DFT-LDA predicts that a sheet of CrPI (remark: doubtful) has a WF of 4.29 eV. GGA-PBE gives HgPbO3 (R-3c) a ΔHf of -0.55 eV/atom. DFT-LDA predicts that AlInGaP3 (Pm) (1 + 1 superlattice) has a calculated Eg of 1.13 eV. GGA-PBE predicts that SrCo2As2 (I4/mmm) has a calculated Eg of 0.00 eV. GGA-PBE gives anti-rutile Ti2N a ΔHf of -1.34 eV/atom. In the lab, it shows a formation enthalpy of -397.4 kJ/mol (handbook value quoted as experimental). SevenNet-0 (machine-learned potential) gives ScNbO4 (Cmmm) a bulk elastic modulus of 178 GPa. PBE+D3(BJ) gives a 2D slab of InPN2 (double layer, 180° relative rotation, N facing a hollow of the other layer) (remark: doubtful) a WF of 4.16 eV. GGA-PBE predicts that FeCo3 (Pmm2) has a ΔHf of 0.05 eV/atom.